Calculated properties

At the LDA level, BaMg14Ga (space group Amm2, no. 38) (biaxial ε∥ = -0.5%, (010) plane) shows a theoretical bandgap of 0.00 eV.
According to HSE06, 2H delafossite CuAlO2 has a theoretical bandgap of 3.55 eV.
According to PBE0@PBE, Al2Se3 (space group R3) (+1.5% biaxial strain in the (0001) plane) has a theoretical bandgap of 2.51 eV. Measurements on unstrained Al2Se3 (defect wurtzite, P63mc) find a band gap of 3.1 eV (300 K).
According to PBE0, Li5Cl4Br (space group R-3m) has a theoretical bandgap of 7.24 eV.
At the PBE0 level, WMoS4 (space group P-6m2, no. 187) (biaxial ε∥ = -3%, (0001) plane) shows a theoretical bandgap of 2.15 eV. When unstrained WMoS4 (alloy, P63/mmc) is measured, the band gap is 1.4 eV (photoluminescence at ambient conditions).
According to revPBE, MgCr4O8 (space group F-43m, no. 216) (spin-restricted) has a theoretical bandgap of 0.00 eV.
According to PW91, MnFe (space group Pm-3m) has a theoretical bandgap of 0.00 eV.
At the HSE06@PBE level, a free-standing 2D crystal of GeBiSbS4 (in-plane strain: +0.5%, biaxial) shows a theoretical bandgap of 1.15 eV.
At the GFN1-xTB (tight binding) level, GeSi7 (space group Pmm2, no. 25) ([100], [010] shear strain component = +3%) shows a theoretical bandgap of 0.25 eV.
At the HSE06@PBE level, GaAl3N4 (space group Pm, no. 6) shows a theoretical bandgap of 4.71 eV. When Al0.75Ga0.25N (alloy, wurtzite, P63mc) is measured, the band gap is 5.25 eV (film, 300 K, deep-UV photoluminescence).
According to PBE, WTeCrMoO12 (space group P4) has a theoretical bandgap of 0.18 eV.
According to GFN1-xTB (tight binding), WTiS3Se (space group P3m1, no. 156) (P = 4.5 GPa) has a theoretical bandgap of 0.00 eV.
According to PBE, HfTiO4 (space group I-4m2, no. 119) has a theoretical bandgap of 2.22 eV. When HfTiO4 (orthorhombic, Pbcn) is measured, the optical gap is 3.42 eV (film, annealed, indirect allowed transition, XPS Hf:Ti 0.38:0.62, optical absorption).
At the rev-vdW-DF2 level, SnGeO2 (space group Cmc2_1, no. 36) shows a theoretical bandgap of 1.51 eV.
At the TASK level, zinc-blende GaSb (space group F-43m) shows a theoretical bandgap of 1.12 eV. Experiment gives GaSb (F-43m) a band gap of 0.7 eV (cubic, 300 K).
At the PBEsol level, TiReS4 (space group P-6m2, no. 187) (P = 1.5 GPa) shows a theoretical bandgap of 0.00 eV.